First-principles data

Cu2CrGaO4 (C2/m) by HSEsol => theoretical max. energy gap near EF 2.954 eV, theoretical electronic gap between occupied and empty levels 2.954 eV, maximum atom-resolved spin moment 2.583 μ_B [experiment: CuGa0.5Cr0.5O2 (alloy, rhombohedral delafossite, R-3m): band gap 2.79 eV (film, 300 K, UV-Vis transmittance)]
spinel Mg2VO4, Au_Mg defect, site fraction 1/8 by TM => D(E) averaged from about 0.4 eV below to about 0.4 eV above EF 0.274 states/eV per atom, spin polarisation of the electronic states near the Fermi level 97.64 %, net magnetic moment of the simulation cell (spin only) 3 μ_B, maximum atom-resolved spin moment 0.748 μ_B
VGe2 (vanadium digermanide) (I4/mmm), (100) surface, 8.1 Å thick film by r²SCAN (remark: doubtful) => net spin moment 0.21 Bohr magnetons per atom
Na2SO3 (sodium sulfite) (P-3), N_O defect, site fraction 1/18 by GGA-PBEsol => theoretical max. energy gap near EF 3.363 eV, theoretical electronic gap between occupied and empty levels 0.873 eV
GaAl3P2As2 (Amm2) by vdW-DF3-opt2 => effective mass of electrons 0.35 m_e
(100) Hf2ZrO surface (Pnna), 8.3 Å thick film by GGA-PBEsol => D(E) averaged from about 0.2 eV below to about 0.2 eV above EF 0.987 states/eV per atom
(11-20) Ca5Mg surface (P-6m2), 3.8 Å thick film by r2SCAN+D3(BJ)-ATM => work function φ 2.79 eV
(11-20) Fe3Co2Ni surface (P3m1), 3.7 Å thick film by HSE (remark: not the ground state) => net spin moment 2.31 Bohr magnetons per atom
lithium niobate-type magnesium titanate, Ba_Ti defect, site fraction 1/14 by r²SCAN => theoretical max. energy gap near EF 2.837 eV, theoretical electronic gap between occupied and empty levels 0.315 eV [experiment: undoped MgTiO3 (R-3): band gap 3.7 eV (298 K)]
(110) RbCl2F surface (P4/mmm), 11.2 Å thick film by PET-MAD-S 1.6 (machine-learned potential) => surface energy 0.12 J m⁻²
MgZnAgF5 (Cmc21) by HSE => formation energy per atom -2.57 eV per atom
U2Fe2Sn (P4/mbm) by PBEsol+SOC => D(E) averaged from about 0.2 eV below to about 0.2 eV above EF 1.309 states/eV per atom
(001) CaLaSe2 surface (I41/amd), 11.9 Å thick film by r²SCAN => mean nearest-neighbour distance 2.937 Å, slab thickness between the outermost nuclei 9.324 Å, shortest interatomic distance 2.823 Å
PbSe2 (lead diselenide) (Pa-3), Bi_Se defect, site fraction 1/16 by HSE => theoretical max. energy gap near EF 0.675 eV, theoretical electronic gap between occupied and empty levels 0.000 eV
RbBr2Cl (Cm) by DFT-LDA (remark: doubtful) => directionally averaged hole effective mass (harmonic mean) 2.126 m_e
(110) ScNiCu surface (I4mm), 6.8 Å thick film by r²SCAN => theoretical Eg 0.00 eV